Calculated properties

With HSE06 hybrid DFT, we obtain for the orthorhombic beryllium silicon nitride(010) surface (14.4 Å film) a computed smallest direct gap of 5.043 eV.

Calculations on a sheet of PtSSe (space group P-3m1) (2 layers) with HSE06+D3(BJ) yield a computed smallest direct gap of 1.685 eV.

With HSE06 hybrid DFT, we obtain for the ordered Ba$_{0.8}$Ca$_{0.2}$F$_{2}$(100) surface (space group I4/m, tetragonal) (9.5 Å film) a computed smallest direct gap of 5.611 eV.

Calculations on LaLuO$_{3}$ (lanthanum lutetium oxide) (space group P6$_{3}$/mmc, hexagonal) with WC yield a computed smallest direct gap of 3.142 eV. When LaLuO3 (Pnma) is measured, the optical gap is 5.6 eV (at an unstated temperature, on a single crystal).

With HSE06+D3(BJ), we obtain for a two-dimensional crystal of SnHgSe$_{2}$ (space group R3m, rhombohedral) (2 layers) a computed smallest direct gap of 0.321 eV.

With HISS+SOC, we obtain for ordered Mg$_{0.5}$Cd$_{0.5}$S (space group Pmc2$_{1}$, orthorhombic) a computed smallest direct gap of 3.732 eV.

Calculations on the scandium aluminate perovskite(100) surface (space group Pnma, orthorhombic) (10.4 Å film) with r2SCAN+D3(BJ) yield a computed smallest direct gap of 3.825 eV.

With mBEEF, we obtain for the (101) surface of Lu2MoO6 (space group I-42m) (15.4 Å film) a computed smallest direct gap of 3.513 eV.

With HSE06 hybrid DFT, we obtain for the (100) surface of HfWS4 (space group P21) (11.3 Å film) (remark: doubtful: the gap is so narrow that the bands may be crossed or inverted) a computed smallest direct gap of 0.188 eV.

Calculations on BaLaNO (space group R3m, rhombohedral) with r2SCAN+rVV10 yield a computed smallest direct gap of 1.137 eV.

With SCAN+rVV10, we obtain for Ag2GeTe3 (space group Cmc21) a computed smallest direct gap of 0.196 eV.

With HISS, we obtain for a two-dimensional crystal of HfW$_{2}$O$_{8}$ (hafnium tungstate) (space group P$\bar{3}$m1, trigonal) (1 layer) a computed smallest direct gap of 6.305 eV.

With HSE06 hybrid DFT, we obtain for ordered In$_{0.2}$Al$_{0.8}$Sb (space group I$\bar{4}$, tetragonal) a computed smallest direct gap of 1.895 eV and a hole mass (harmonic mean over directions) of 0.180 m_e.

With HSE06 hybrid DFT, we obtain for IrAsTe (space group P2$_{1}$/c, monoclinic) a computed smallest direct gap of 1.268 eV.

With HSE06 hybrid DFT, we obtain for the Bi$_{3}$InSe$_{6}$(010) surface (space group P2$_{1}$/m, monoclinic) (6.2 Å film) a computed smallest direct gap of 1.832 eV.

Calculations on the (11-20) surface of KIrS2 (space group P-3m1) (7.3 Å film) with optB88-vdW yield a computed smallest direct gap of 0.537 eV.

With N12-SX, we obtain for the PoGa$_{2}$Se$_{4}$(100) surface (space group I4/m, tetragonal) (7.5 Å film) a computed smallest direct gap of 2.380 eV.

Calculations on ordered Cd$_{0.8}$Zn$_{0.2}$Te (space group Cm, monoclinic) with rev-vdW-DF2 yield a computed smallest direct gap of 0.586 eV. Measurements on Cd0.8Zn0.2Te (alloy, F-43m) find a band gap of 1.57 eV (300 K, optical transmission cut-on).

Calculations on the Cu$_{2}$GeO$_{3}$(010) surface (space group Cc, monoclinic) (15.9 Å film) with HSE06 hybrid DFT (remark: doubtful: the cells may differ in a second way, such as a distortion that only some of them made, so their differences needn't come from the stated change) yield a computed smallest direct gap of 1.699 eV.

Calculations on Ba$_{2}$OHI (space group C2/m, monoclinic) with r2SCAN+D3(BJ)-ATM yield a computed smallest direct gap of 3.726 eV.

Calculations on the ordered Mg$_{0.2}$Cd$_{0.2}$Hg$_{0.6}$Te(010) surface (space group Imm2, orthorhombic) (4.6 Å film) with HSE06 hybrid DFT yield a computed smallest direct gap of 2.199 eV.

With DFT (PBEsol), we obtain for the MgCdZnTe$_{3}$(010) surface (space group Imm2, orthorhombic) (11.2 Å film) a computed smallest direct gap of 1.710 eV.

Calculations on the (100) surface of Ca2SnS4 (space group Pbam) (14.1 Å film) with HSE06 hybrid DFT yield a computed smallest direct gap of 1.758 eV.

Calculations on the PbSnSSe(010) surface (space group Cm, monoclinic) (12.6 Å film) with HSE06 hybrid DFT yield a computed smallest direct gap of 1.844 eV.

With r2SCAN+rVV10, we obtain for ordered AlP$_{0.25}$As$_{0.75}$ (space group P3m1, trigonal) a computed smallest direct gap of 2.325 eV.

Calculations on ZnO (zinc(II) oxide) (space group I4cm, tetragonal) with r2SCAN+rVV10 yield a computed smallest direct gap of 1.290 eV. Experimentally, ZnO (P63mc) has a band gap of 3.4 eV (0 K).

With WC, we obtain for the ordered CuIn$_{0.5}$Al$_{0.5}$S$_{2}$(100) surface (space group I$\bar{4}$2m, tetragonal) (8.1 Å film) a computed smallest direct gap of 0.799 eV.

Calculations on the scheelite-type scandium vanadate(001) surface (space group I4$_{1}$/a, tetragonal) (13.2 Å film) with HISS yield a computed smallest direct gap of 4.842 eV. Measurements on bulk ScVO4 (I41/amd) find an optical gap of 3.49 eV (77 K, lowest band of the luminescence excitation spectrum).

With HISS, we obtain for the In$_{4}$HgSe$_{3}$(110) surface (space group Pmn2$_{1}$, orthorhombic) (12.0 Å film) a computed smallest direct gap of 0.795 eV.

Calculations on the Ba$_{2}$CaUO$_{6}$(010) surface (space group P2$_{1}$/c, monoclinic) (9.1 Å film) with HSEsol yield a computed smallest direct gap of 3.434 eV.

With HISS, we obtain for the Ba$_{4}$SbTe$_{2}$Br(100) surface (space group I4/mmm, tetragonal) (13.8 Å film) a computed smallest direct gap of 1.450 eV.

Calculations on ordered W$_{0.75}$Mo$_{0.25}$S$_{2}$ (space group Pm, monoclinic) with HSEsol yield a computed smallest direct gap of 1.920 eV. As measured, W0.75Mo0.25S2 (alloy, P63/mmc) has a band gap of 2.27 eV (1 layer, 300 K, scanning tunnelling spectroscopy).